Simulation summary

Crystal	Symmetry	System	Theory	Remark	Result	experiment
Zr2Be2Ba4NaB6O18Cl3	P42nm, tetragonal	-	DFT-PBEsol	-	ΔE_f -2.76 eV atom⁻¹	-
ScNa4As	P4/nmm, tetragonal	(001) slab	DFT-r2SCAN	-	specific surface energy 0.23 J m⁻²	-
Sr3Eu3Mg2Si4O16	P2/c	temperature: 300	Boltzmann equation in r2SCAN	-	wave-like tunneling fraction of the lattice thermal conductivity at 300 K from the Boltzmann transport equation with r2SCAN 47.71 %	-
Bi2Ti4O11	C2/c	-	DFT-r2SCAN	-	high-frequency dielectric constant ε_∞ (r2SCAN) 6.09	-
Mg2CrNb2O8	P21/c	-	r2SCAN+U	the magnetic order is undecided	largest site-resolved magnetic moment 2.98 μ_B; magnetization 0.32 T; energy advantage of parallel spin alignment over the best alternative arrangement 0.0 meV per magnetic atom	-
Bi2Sc3Se	Fddd, orthorhombic	-	isotropic Eliashberg theory in r2SCAN	-	T_c (iso. Eliashberg, r2SCAN) 0.0 K	-
ZnBeSe2	I-42d	-	r2SCAN+rVV10	-	density 4.93 g/cm³; formation energy ΔE_cp relative to the most competing phases 9 meV per atom; cohesive energy (E_coh) 3.62 eV atom⁻¹	-
TaKSb2O6	Pmm2, orthorhombic	-	DFT-r2SCAN	-	bulk modulus K 55 GPa	-
LaTaO4	P2/c	-	DFT-r2SCAN	-	clamped-ion dielectric permittivity ε(∞) 4.34; lowest optical phonon frequency at Γ 102 cm^-1; highest optical phonon frequency for q → 0 including the nonanalytic term 817 cm^-1; lowest IR-active phonon frequency 137 cm^-1; birefringence Δn at zero frequency 1.04	LaTaO4 (monoclinic P21/c): electronic permittivity = 4.63 (ceramic, 300 K, infrared reflectivity fit)
V3Ti2C5	C2/m, monoclinic	-	DFT-r2SCAN	-	relative spread of the superconducting gap over the Fermi surface (r2SCAN, with any SOC correction) 60 %; London magnetic penetration depth of the defect-free crystal (r2SCAN plus any SOC correction) 55 nm; clean-limit coherence length (r2SCAN, with any SOC correction) 59 nm; λ × mean-squared phonon energy from r2SCAN (SOC correction included, if any) 1251 meV²; r2SCAN logarithmically averaged phonon energy ħω_log, with the spin-orbit coupling correction if any 34.2 meV	-
Mg2MnAu3Sb3	Imm2	-	DFT-r2SCAN	-	ΔE_f -0.39 eV atom⁻¹	-
WO3	P31m, trigonal	-	a learned potential, harmonic, on a structure that the potential relaxed and DFT didn't	-	lowest Γ-point optical phonon frequency from a machine-learned potential (negative if imaginary) 92 cm^-1; MLIP highest zone-center phonon frequency without the non-analytical correction 1015 cm^-1; lowest phonon frequency at cell-doubling wavevectors from a machine-learning potential (negative if imaginary) -33 cm^-1; wavenumber of the largest imaginary mode from a machine-learned force field (written as negative, 0 if absent) -33 cm^-1; maximum phonon frequency (machine-learning potential) 1065 cm^-1	-
V3B8	C2/m	(100) surface	DFT-r2SCAN	-	specific surface energy 2.81 J m⁻²	-
Co3Fe2	I4/mmm, tetragonal	-	DFT-r2SCAN	-	ΔE_f -0.18 eV atom⁻¹	-
ZnPb3O4	P213, cubic	-	DFT-HSE06	-	ΔE_f -1.06 eV atom⁻¹	-
Sr2Si5N8	Pmn21, orthorhombic	(100) slab	DFT-r2SCAN	-	specific surface energy 1.98 J m⁻²	-
Al3Ba	Cmcm, orthorhombic	-	DFT-r2SCAN	-	density 3.45 g/cm³; formation energy ΔE_cp relative to the most competing phases 28 meV per atom; cohesive energy (E_coh) 3.46 eV atom⁻¹; density of states at the Fermi level 0.39 per eV per atom	-
Ga2FeN3	I-4m2, tetragonal	-	Meep, on r2SCAN with the gap of HSE06	-	extinction ratio of the wire-grid polarizer at 193 nm 35.5 dB; transmittance of the wire-grid polarizer at 193 nm 28 %	-
trechmannite (AgAsS2)	-	temperature: 300	Boltzmann equation in r2SCAN+rVV10	-	orientation-averaged phonon thermal conductivity at 300 K from r²SCAN Boltzmann transport calculations 0.64 W/(m·K); worst-direction phonon thermal conductivity k_ph at 300 K (Boltzmann transport, r2SCAN) 0.58 W/(m·K); max-to-min anisotropy ratio of the phonon thermal conductivity at 300 K from r²SCAN BTE calculations 1.15; mean relative phonon linewidth at 300 K (dispersion-corrected r2SCAN) 4.9 %; wave-like tunneling fraction of the lattice thermal conductivity at 300 K from r2SCAN with van der Waals corrections 25 %	-
Ga3Li2N3H2	R3m, rhombohedral	-	DFT-HSE06	-	ΔE_f -0.47 eV atom⁻¹	-
CdAgSbSe4	I-4, tetragonal	(114) slab	r2SCAN+rVV10	-	specific surface energy 0.47 J m⁻²	-
In3MgN4	P-43m, cubic	(110) slab	r2SCAN+rVV10	-	specific surface energy 1.63 J m⁻²	-
Ca4LuO10B3	Cm, monoclinic	-	DFT-r2SCAN	-	density 3.99 g/cm³; formation energy ΔE_cp relative to the most competing phases 7 meV per atom; cohesive energy (E_coh) 6.54 eV atom⁻¹	-
IrRhSb2S2	P21, monoclinic	-	DFT-r2SCAN	-	mean atomic volume 18.6 Å^3/atom	-
In3AsSe3	Cm, monoclinic	(010) slab	r2SCAN+rVV10	-	VBM depth below vacuum 5.48 eV	-
FeMnAs2	C2/m, monoclinic	-	DFT-r2SCAN	-	ΔE_f -0.23 eV atom⁻¹	-
CdTe	-	-	PBEsol, with HSE06's band energies	-	ρ_acoustic/ρ_total for holes, to the nearest 5% 10 %; momentum relaxation time τ_m for holes 33 fs; μ_p along the axis of maximum hole mobility, from full matrix elements 110 cm²/(V s); magnitude of the thermoelectric power α for hole doping of 10¹⁸ cm⁻³ within that model 450 μV/K; hole density-of-states effective mass (HSE06 bands) 0.79 m₀; product of the hole mobility and the 3/2 power of the relative DOS effective mass 77 cm²/(V s)	-
Hg2Th	P63/mmc, hexagonal	-	linear response in r2SCAN	-	r2SCAN electron-phonon coupling strength 0.23	-
InY17Ba6O32	Pm, monoclinic	-	r2SCAN+rVV10 with independent particles and HSE06's gap, at long wavelengths	-	IPA birefringence Δn(0) in the static limit 0.037; independent-particle refractive index in the long-wavelength limit 2.02	-
Ca2Ge7O16	P-4b2	(001) surface	DFT-r2SCAN	-	specific surface energy 1.29 J m⁻²	-
Al6Ir12HfSc5	P-3m1, trigonal	-	DFT-r2SCAN	-	ΔE_f -1.08 eV atom⁻¹	-
andalusite (Al2SiO5)	-	temperature: 600	DFT-HSE06	-	highest principal lattice thermal conductivity at 600 K from the Peierls–Boltzmann equation with the HSE06 hybrid functional 6.85 W/(m·K); κ_L,avg (600 K, isotopically pure, BTE, HSE06) 5.35 W/(m·K); proportion of heat-carrying phonon scattering due to 4-phonon interactions at 600 K (Peierls-Boltzmann equation, HSE06 hybrid functional) 10.7 %; phonon mean free path at which the normalized cumulative κ_L reaches 0.5 (BTE with HSE06, T = 600 K) 18.6 nm; phonon thermal conductivity along a at 600 K from the BTE with HSE06 force constants 3.66 W/(m·K); BTE-calculated LTC along the b axis at 600 K using HSE06 5.47 W/(m·K)	-